Calculated properties

SevenNet-l3i5 (machine-learned potential) gives Ni$_{2}$Rb$_{3}$KO$_{4}$ [Amm2, no. 38] (+1.2% biaxial strain in the (001) plane) an average volume per atom of 23.3 Å³ per atom. DFT (PBE) gives murdochite-type MnNi$_{6}$O$_{8}$ (-0.5% uniaxial strain along [110]) (remark: not the ground state) an average volume per atom of 9.8 Å³ per atom. Measurements on unstrained MnNi6O8 (Fm-3m) find a volume of 9.60 Å³/atom (diffraction). DFT (PBEsol) predicts that rock-salt yttrium monotelluride [Fm-3m, no. 225] has an average volume per atom of 28.0 Å³ per atom. When YTe (Fm-3m) is measured, the volume is 28.57 Å³/atom (diffraction). DFT (PBEsol) predicts that Ti4Nb4Si5Ge3 [Pm] has an average volume per atom of 15.3 Å³ per atom. DFT (PBEsol) predicts that TiSnBa$_{2}$O$_{6}$ [Fm-3m, no. 225] (-3% uniaxial strain along [110]) has an average volume per atom of 13.2 Å³ per atom. EAM (force field) gives FeNi [Pm-3m, no. 221] an average volume per atom of 11.6 Å³ per atom. Experimentally, FeNi (P4/mmm) has a volume of 11.49 Å³/atom (diffraction). MACE-MPA-0 (machine-learned potential) predicts that Ba2RuSnO6 [P4/mmm] (+1% biaxial strain in the (001) plane) has an average volume per atom of 14.3 Å³ per atom. DFT (PBEsol) predicts that cubic rubidium germanium tribromide [Pm-3m, no. 221] (remark: doubtful) has an average volume per atom of 32.0 Å³ per atom. Experiment gives RbGeBr3 (Pna21) a volume of 34.80 Å³/atom (diffraction). MACE-MPA-0+D3(BJ) (machine-learned potential) gives Mo$_{2}$Se$_{3}$Te [P3m1, no. 156] (-0.75% biaxial strain in the (0001) plane) an average volume per atom of 21.1 Å³ per atom. DFT-LDA predicts that Sr2HfZrO6 [Fm-3m] (at 3 GPa) has an average volume per atom of 13.4 Å³ per atom. MACE-MPA-0 (machine-learned potential) predicts that ZrWN2 [P-6] has an average volume per atom of 11.6 Å³ per atom. rigid-ion Morse (force field) predicts that Ba2SrTi3O9 [P4mm] (-2.4% biaxial strain in the (001) plane) (remark: doubtful) has an average volume per atom of 12.3 Å³ per atom. DFT (PBE) gives Mg8S4Se3Te [P3m1] an average volume per atom of 25.7 Å³ per atom. DFT (PBE) gives aluminum orthotantalate [C2/m, no. 12] (-0.5% uniaxial strain along [010]) an average volume per atom of 12.1 Å³ per atom. As measured, unstrained AlTaO4 (C2/m) has a volume of 11.73 Å³/atom (diffraction). DFT (PBE) predicts that Ta$_{2}$ScYO$_{8}$ [P2, no. 3] (+2% uniaxial strain along [010]) has an average volume per atom of 12.5 Å³ per atom. PET-OMat-S (machine-learned potential) predicts that CsCl-type CoSi [Pm-3m] has an average volume per atom of 10.8 Å³ per atom. PET-OMat-S (machine-learned potential) predicts that hafnium titanate [I-4m2, no. 119] (-1% biaxial strain in the (001) plane) has an average volume per atom of 12.8 Å³ per atom. DFT (r2SCAN) predicts that GaIn2As2Sb [P3m1] has an average volume per atom of 28.8 Å³ per atom. PET-MAD-S 1.6 (machine-learned potential) predicts that Ga$_{7}$PAs$_{6}$ [R3m, no. 160] (-1.2% biaxial strain in the (0001) plane) has an average volume per atom of 22.0 Å³ per atom. DFT (PBEsol) predicts that Mo$_{4}$Ta$_{3}$Ti [Cmm2, no. 35] (+1% biaxial strain in the (010) plane) has an average volume per atom of 16.4 Å³ per atom. MACE-MPA-0 (machine-learned potential) predicts that Re$_{7}$W$_{3}$ [P3m1, no. 156] has an average volume per atom of 15.5 Å³ per atom. PET-MAD-S 1.6 (machine-learned potential) predicts that Mg3ZnO4 [P4/mmm] has an average volume per atom of 9.4 Å³ per atom. DFT (PBE) gives GaPd$_{3}$Pb$_{2}$ [R-3m, no. 166] an average volume per atom of 19.5 Å³ per atom. DFT (PBEsol) gives Pt$_{3}$Cs$_{2}$S$_{2}$Se$_{2}$ [Fmm2, no. 42] (+1.5% uniaxial strain along [100]) an average volume per atom of 27.6 Å³ per atom.